Computed values

| formula | space group | lab value | functional | V/N [Å³/atom] |
|---|---|---|---|---|
| trigonal Cu2Al3 | P-3m1, #164 | - | PET-OMAD-S (machine-learned potential) | 14.5 |
| Ru | - | volume = 13.57 Å³/atom (diffraction) | GGA-PBEsol | 13.3 |